HSE06 gives NaN3 (#140) a calculated minimum direct energy gap of 4.950 eV.
r2SCAN gives Li2TlCl3 (#71) a formation energy per atom of -1.8 eV atom⁻¹.
EAM (force field) predicts that ZrPt5 (#65) has an incompressibility of 171 GPa.
PBEsol gives Mg2TaIn (P4/mmm) a Debye temperature Θ_D from the average sound velocity of 340.2 K.
HSEsol gives HfVW2 (#216) a calculated energy gap of 0.0 eV.
r2SCAN gives TiAl3-type VPd3 (+2% biaxial strain in the (001) plane) a V/N of 15 Å³/atom. Experimentally, unstrained VPd3 (I4/mmm) has a volume of 14.34 Å³/atom (diffraction).
GW (G0W0 from HSE06) gives chalcopyrite ZnGeAs2 (-3% uniaxial strain along [100]) a calculated energy gap of 1.3 eV. Measurements on unstrained ZnGeAs2 (chalcopyrite, I-42d) find a band gap of 1.15 eV (300 K).
LDA predicts that VPd2Pt (#123) has a magnetic moment per atom of 0.3 μ_B/atom.
r2SCAN gives Na2MgCl4 (#65) a static k value of 5.
PBEsol gives ordered Mg0.25Zn0.75Te0.75Se0.25 (#38) a formation energy per atom of -0.5 eV atom⁻¹.
HSE06 predicts that InTaO4 (Cmmm) has a calculated minimum direct energy gap of 4.104 eV.
HSE06 gives CdO (P3m1) a calculated energy gap of 1.0 eV. When CdO (Fm-3m) is measured, the optical gap is 2.5 eV.